Simulation summary

| Crystal | Symmetry | Functional | Remark | Result | experimental value |
|---|---|---|---|---|---|
| IrTa8Si16N32 | Amm2 | DFT (r2SCAN) | - | largest atomic magnetic moment 1.36 μ_B; μ_0M_s 0.00 T; lowest energy among non-FM spin configurations, referenced to FM -57 meV per magnetic atom | - |
| NbGa7Sb8 | F-43m | DFT (r2SCAN) | - | largest atomic magnetic moment 1.24 μ_B; μ_0M_s 0.00 T; lowest energy among non-FM spin configurations, referenced to FM -21 meV per magnetic atom | - |
| GdBi30CrSe40S8 | P1 | r2SCAN+rVV10 | the magnetic order is undecided | largest atomic magnetic moment 6.98 μ_B; μ_0M_s 0.02 T; lowest energy among non-FM spin configurations, referenced to FM -1 meV per magnetic atom | - |
| MnFeAs | F-43m | DFT (r2SCAN) | - | largest atomic magnetic moment 3.52 μ_B; μ_0M_s 0.52 T; abs((N_↑ − N_↓)/(N_↑ + N_↓)) at EF 99 % | MnFeAs (P4/nmm): ordered moment 3.6 μB (for Mn, neutron diffraction) |
| VFe3B4 | P21/m | DFT (r2SCAN) | the magnetic order is undecided | largest atomic magnetic moment 2.27 μ_B; μ_0M_s 1.13 T; abs((N_↑ − N_↓)/(N_↑ + N_↓)) at EF 33 %; lowest energy among non-FM spin configurations, referenced to FM 1 meV per magnetic atom | - |
| GdTiNbO6 | P21/c | DFT (r2SCAN) | - | largest atomic magnetic moment 6.87 μ_B; μ_0M_s 0.00 T; lowest energy among non-FM spin configurations, referenced to FM -1 meV per magnetic atom | - |
| MnIrTe4 | P-3m1 | DFT (PBEsol) | - | largest atomic magnetic moment 3.10 μ_B; μ_0M_s 0.00 T; abs((N_↑ − N_↓)/(N_↑ + N_↓)) at EF 0.00 %; lowest energy among non-FM spin configurations, referenced to FM -4 meV per magnetic atom | - |
| Na9Ni5Sn5O19 | P1 | r2SCAN+U | - | largest atomic magnetic moment 1.70 μ_B; μ_0M_s 0.00 T; lowest energy among non-FM spin configurations, referenced to FM -1 meV per magnetic atom | - |
| M-GdTaO4 | - | DFT (r2SCAN) | - | largest atomic magnetic moment 6.87 μ_B; μ_0M_s 0.00 T; lowest energy among non-FM spin configurations, referenced to FM -1 meV per magnetic atom | saturation moment per atom 1.147 μB (powder, saturating magnetisation at 2 K and 9 T) |
| RbPa2P3 | P-3m1 | DFT (r2SCAN) | the magnetic order is undecided | largest atomic magnetic moment 0.08 μ_B; μ_0M_s 0.02 T; abs((N_↑ − N_↓)/(N_↑ + N_↓)) at EF 9 %; lowest energy among non-FM spin configurations, referenced to FM 1 meV per magnetic atom | - |
| Ag5Nb8O24 | P1 | DFT (r2SCAN) | the magnetic order is undecided | largest atomic magnetic moment 0.40 μ_B; μ_0M_s 0.07 T; abs((N_↑ − N_↓)/(N_↑ + N_↓)) at EF 100 %; lowest energy among non-FM spin configurations, referenced to FM 3 meV per magnetic atom | - |
| ThNiH3 | Cmcm | DFT (r2SCAN) | the magnetic order is undecided | largest atomic magnetic moment 0.12 μ_B; μ_0M_s 0.03 T; abs((N_↑ − N_↓)/(N_↑ + N_↓)) at EF 20 %; lowest energy among non-FM spin configurations, referenced to FM 0.0 meV per magnetic atom | - |
| MgFe | P6/mmm | DFT (PBEsol) | - | largest atomic magnetic moment 2.37 μ_B; μ_0M_s 0.00 T; abs((N_↑ − N_↓)/(N_↑ + N_↓)) at EF 0.00 %; lowest energy among non-FM spin configurations, referenced to FM -13 meV per magnetic atom | - |
| Y2InN | Cmcm | DFT (r2SCAN) | the magnetic order is undecided | largest atomic magnetic moment 0.09 μ_B; μ_0M_s 0.09 T; abs((N_↑ − N_↓)/(N_↑ + N_↓)) at EF 4 % | - |
| SrCoAl2 | Cmcm | DFT (r2SCAN) | - | largest atomic magnetic moment 0.70 μ_B; μ_0M_s 0.00 T; abs((N_↑ − N_↓)/(N_↑ + N_↓)) at EF 0.00 %; lowest energy among non-FM spin configurations, referenced to FM -8 meV per magnetic atom | - |
| Li4NiFeSc4O10 | C2/c | r2SCAN+U | the magnetic order is undecided | largest atomic magnetic moment 3.43 μ_B; μ_0M_s 0.00 T; lowest energy among non-FM spin configurations, referenced to FM -33 meV per magnetic atom | - |
| ScFe4B | P6/mmm | DFT (r2SCAN) | - | largest atomic magnetic moment 2.77 μ_B; μ_0M_s 1.30 T; abs((N_↑ − N_↓)/(N_↑ + N_↓)) at EF 10 %; lowest energy among non-FM spin configurations, referenced to FM 32 meV per magnetic atom | - |
| Gd6MnO12 | R-3 | DFT (r2SCAN) | - | largest atomic magnetic moment 6.79 μ_B; μ_0M_s 1.94 T; abs((N_↑ − N_↓)/(N_↑ + N_↓)) at EF 100 %; lowest energy among non-FM spin configurations, referenced to FM 10.4 meV per magnetic atom | - |
| Ti20Ga9Sn6 | P63/mcm | DFT (r2SCAN) | - | largest atomic magnetic moment 0.59 μ_B; μ_0M_s 0.00 T; abs((N_↑ − N_↓)/(N_↑ + N_↓)) at EF 0.00 %; lowest energy among non-FM spin configurations, referenced to FM -9 meV per magnetic atom | - |
| Y11W12O45(BO3) | Cm | r2SCAN+U | the magnetic order is undecided | largest atomic magnetic moment 0.43 μ_B; μ_0M_s 0.00 T; lowest energy among non-FM spin configurations, referenced to FM 0.0 meV per magnetic atom | - |
| MnTiW4Se12 | P-6 | DFT (r2SCAN) | the magnetic order is undecided | largest atomic magnetic moment 2.65 μ_B; μ_0M_s 0.03 T; abs((N_↑ − N_↓)/(N_↑ + N_↓)) at EF 98 %; lowest energy among non-FM spin configurations, referenced to FM 0.0 meV per magnetic atom | - |
| PaSiSe | P4/nmm | DFT (r2SCAN) | the magnetic order is undecided | largest atomic magnetic moment 0.19 μ_B | - |
| Mn2Co2GeSi | P4mm | DFT (r2SCAN) | - | largest atomic magnetic moment 3.74 μ_B; μ_0M_s 0.00 T; abs((N_↑ − N_↓)/(N_↑ + N_↓)) at EF 0.00 %; lowest energy among non-FM spin configurations, referenced to FM -64 meV per magnetic atom | - |
| perovskite CaMoO3 | - | r2SCAN+U | - | largest atomic magnetic moment 1.02 μ_B; μ_0M_s 0.00 T; lowest energy among non-FM spin configurations, referenced to FM -62 meV per magnetic atom | - |